compound & space group & system & experiment & functional & remark & result \\
\hline
Ca2S5O & C2, #5 & - & - & DFT-PBEsol & - & calculated E_gap 0.38 eV \\
MnFeZn4 & P4/mmm, #123 & - & - & DFT-r2SCAN & - & lowest zone-centre optic mode frequency (negative when imaginary) 86.24 cm⁻¹ \\
Sr2CuInO3Te & P4/nmm, #129 & - & - & HISS+SOC & - & lowest zone-centre optic mode frequency (negative when imaginary) -72.38 cm⁻¹ \\
HfNb2TaC4 & Pmm2, #25 & - & - & DFT-PBEsol & - & bulk modulus B_0 308 GPa \\
Cu2ZrSeS2 & Cm, #8 & - & - & DFT-PBEsol & - & cell volume per atom 18.9 Å3/atom \\
LiNbOsSn & F-43m, #216 & - & - & MACE-MPA-0+D3(BJ) (machine-learned potential) & without LO-TO splitting & top zone-centre optical mode 408 cm⁻¹ \\
Al4SbBi3 & P-43m, #215 & - & - & DFT-PBEsol & - & formation enthalpy 0.05 eV per atom \\
Ru2Al2Ge & P-3m1, #164 & at the lattice parameters of Co2Al2Ge & - & DFT-r2SCAN & - & calculated E_gap 0.00 eV \\
Ti2Ge2O7 & C2/m, #12 & - & - & AM05 & - & electronic DOS in a window of about ±0.4 eV centered on the Fermi energy 0.437 states/eV per atom; spin polarisation of the electronic states near the Fermi level 4.97 %; max. atomic spin moment m_s 0.130 μ_B \\
Sc2As & P4/nmm, #129 & - & - & DFT-HSE06 & - & formation enthalpy -1.11 eV per atom \\
Ti2N2O & I4/mmm, #139 & - & - & DFT (LDA) & - & formation enthalpy -2.22 eV per atom \\
ScF3 & R-3c & - & ScF3 (Pm-3m): volume 16.15 Å³/atom (300 K, diffraction) & DFT-r2SCAN & - & cell volume per atom 16.3 Å3/atom \\
Cu4As & I4/m, #87 & +2.4% strain along [110], no Poisson relaxation & - & DFT-PBEsol & without LO-TO splitting & top zone-centre optical mode 201 cm⁻¹ \\
Lu5N4 & R-3m, #166 & - & - & optB88-vdW & - & calculated E_gap 0.00 eV \\
ScZn3GaS6 & R3m, #160 & - & - & r²SCAN+D3(BJ) & - & formation enthalpy -1.22 eV per atom \\
V4GaC2As & P-6m2, #187 & - & - & DFT-PBEsol & - & ρ(300 K) 27.9 micro-ohm cm \\
ZrVSe2Te2 & P2/m, #10 & - & - & DFT-HSE06 & doubtful: it includes the strain energy of another functional's geometry & formation enthalpy -0.99 eV per atom \\
In2AlGaTe4 & P1 & - & - & DFT-PBEsol & - & formation enthalpy -0.25 eV per atom \\
NaHSe & R-3m, #166 & - & NaHSe (II, R-3m): formation enthalpy -27.8 kcal/mol & PBEsol+D3 & - & formation enthalpy -0.69 eV per atom \\
GaAl2SbP2 & Cm, #8 & - & - & DFT-PBEsol & - & G_VRH 40.55 GPa; polycrystalline Young's modulus (Hill) 102.6 GPa; Poisson's ratio (Voigt–Reuss–Hill average) 0.265; Vickers hardness predicted by an empirical model 6.123 GPa; polycrystalline P-wave velocity 5.835 km s⁻¹ \\
NbVF6 & I4/mmm, #139 & under biaxial strain of +4.5% in the (001) plane, other dimensions fixed & - & v2-sregTM & - & calculated E_gap 0.43 eV \\
Hf4GaGeC2 & P-6m2, #187 & - & - & rSCAN & - & electronic DOS in a window of about ±0.2 eV centered on the Fermi energy 0.323 states/eV per atom \\
HfZr2O & Cmmm, #65 & - & - & LAK & - & electronic DOS in a window of about ±0.2 eV centered on the Fermi energy 0.395 states/eV per atom; ⟨v_F⟩ 4.778 10⁵ m/s \\
BeCd3Te4 & Amm2 & - & - & vdW-DF2 & - & cell volume per atom 35.2 Å3/atom \\